{"compound": "Sc2Co", "space_group": "I4/mcm", "method": "PBE+D3", "lattice constant a [Å]": 6.213, "lattice constant c [Å]": 5.546, "lab value": "a = 6.375, c = 5.616 Å (CuAl2 type)"}
{"compound": "Bi₇O₅F₁₁", "space_group": "C2", "method": "B3LYP", "remark": "it relaxed far from the starting structure", "lattice constant a [Å]": 13.688, "lattice constant b [Å]": 5.701, "lattice constant c [Å]": 9.316, "cell angle β [degrees]": 96.25, "lab value": "a = 13.524, b = 5.529, c = 9.189 Å (293 K, powder X-ray diffraction, on the paper's own axes)"}
{"compound": "L12 TaRh3", "space_group": "Pm-3m", "method": "DFT (PBEsol)", "lattice constant a [Å]": 3.846, "lab value": "a = 3.86 Å"}
{"compound": "β-germanium(IV) sulfide", "method": "r2SCAN meta-GGA", "lattice constant a [Å]": 6.790, "lattice constant b [Å]": 16.314, "lattice constant c [Å]": 12.083, "cell angle β [degrees]": 91.14, "lab value": "a = 6.695, b = 16.037, c = 11.423 Å (monoclinic layered, single crystal, 300 K, single-crystal X-ray diffraction, on the paper's own axes)"}
{"compound": "CaF2", "space_group": "Fm-3m", "method": "B3LYP", "lattice constant a [Å]": 5.497, "lab value": "a = 5.46 Å (host lattice for dilute Eu2+ doping)"}
{"compound": "iridium(IV) sulfide", "space_group": "Pnma", "method": "HSE06 hybrid DFT", "lattice constant a [Å]": 19.741, "lattice constant b [Å]": 3.571, "lattice constant c [Å]": 5.622, "lab value": "a = 19.791, b = 3.567, c = 5.624 Å (diffraction, on the paper's own axes)"}
{"compound": "MnB4", "space_group": "P21/c", "method": "vdW-DF2", "lattice constant a [Å]": 5.553, "lattice constant b [Å]": 5.371, "lattice constant c [Å]": 5.579, "cell angle β [degrees]": 115.35, "lab value": "a = 5.476, b = 5.367, c = 5.502 Å (monoclinic, Peierls-distorted, single crystal, 300 K, P21/c setting, single-crystal X-ray diffraction, on the paper's own axes)"}
{"compound": "PtCu3", "space_group": "Pm-3m", "method": "HSEsol", "lattice constant a [Å]": 3.669, "lab value": "a = 3.68 Å (cP4)"}
{"compound": "monazite-type lanthanum vanadate", "method": "revPBE+D3", "lattice constant a [Å]": 6.726, "lattice constant b [Å]": 7.288, "lattice constant c [Å]": 8.407, "cell angle β [degrees]": 125.84, "lab value": "b = 7.276, c = 6.724 Å (monoclinic monazite, 300 K, P21/n setting, powder XRD, on the paper's own axes)"}
{"compound": "dicalcium ferrite", "space_group": "Pnma", "method": "r2SCAN+D4", "lattice constant a [Å]": 5.415, "lattice constant b [Å]": 14.651, "lattice constant c [Å]": 5.560, "lab value": "a = 5.429, b = 14.771, c = 5.559 Å (diffraction, on the paper's own axes)"}
{"compound": "HgGdCsSe₃", "space_group": "Cmcm", "method": "DFT (PBEsol)", "lattice constant a [Å]": 4.243, "lattice constant b [Å]": 15.867, "lattice constant c [Å]": 10.985, "lab value": "a = 4.276, b = 15.877, c = 11.114 Å (153 K, diffraction, on the paper's own axes)"}
{"compound": "Ga2SnGeS6", "space_group": "Fdd2", "method": "r2SCAN+rVV10", "lattice constant a [Å]": 7.167, "lattice constant b [Å]": 45.270, "lattice constant c [Å]": 11.646, "lab value": "a = 7.229, b = 45.366, c = 11.607 Å (298 K, diffraction, on the paper's own axes)"}
{"compound": "mercuric telluride", "space_group": "F4̄3m", "method": "optB88-vdW", "lattice constant a [Å]": 6.631, "lab value": "a = 6.46 Å"}
{"compound": "C49 zirconium disilicide", "method": "HSE06+D3", "lattice constant a [Å]": 3.638, "lattice constant b [Å]": 14.427, "lattice constant c [Å]": 3.608, "lab value": "a = 3.72, b = 14.76, c = 3.67 Å (diffraction, on the paper's own axes)"}
{"compound": "monoclinic magnesium tungsten oxide", "method": "revPBE+D3", "lattice constant a [Å]": 4.698, "lattice constant b [Å]": 5.714, "lattice constant c [Å]": 4.945, "cell angle β [degrees]": 90.53, "lab value": "a = 4.689, b = 5.675, c = 4.928 Å (wolframite, powder x-ray diffraction, on the paper's own axes)"}
{"compound": "L21 MnFe₂Si", "method": "HSE06+D3", "lattice constant a [Å]": 5.806, "lab value": "a = 5.663 Å (L2_1 full Heusler, 300 K, powder XRD)"}